Computed values

When MgSiSb2 (Pna21) is calculated with PET-MAD-S 1.6 (machine-learned potential), the volume is 30.3 Å³/atom. When HfZrN2 (P4/mmm) (uniaxial strain ∥ [110]: -1%) is calculated with SevenNet-l3i5 (machine-learned potential), the volume is 11.9 Å³/atom. We ran GFN1-xTB (tight binding) on SiGe (I-4m2) and found that its volume is 23.0 Å³/atom. We ran r²SCAN on CuO (F-43m) and found that its volume is 11.2 Å³/atom. As measured, CuO (C2/c) has a volume of 10.11 Å³/atom (diffraction). When HgZnS2 (P3m1) ((10-10)-plane biaxial strain: -1%) is calculated with PBE+D3(BJ), the volume is 22.6 Å³/atom. When Ag2NiSn (Pmmn) (external pressure of 10 GPa) is calculated with SevenNet-0 (machine-learned potential), the volume is 15.8 Å³/atom. When NbW6 (Fmmm) (-0.5% uniaxial strain along [001]) is calculated with PET-OMat-S (machine-learned potential), the volume is 16.4 Å³/atom. When Tl4Ga4S3Se5 (P3m1) ((0001)-plane biaxial strain: +1%) is calculated with DFT-LDA, the volume is 25.4 Å³/atom.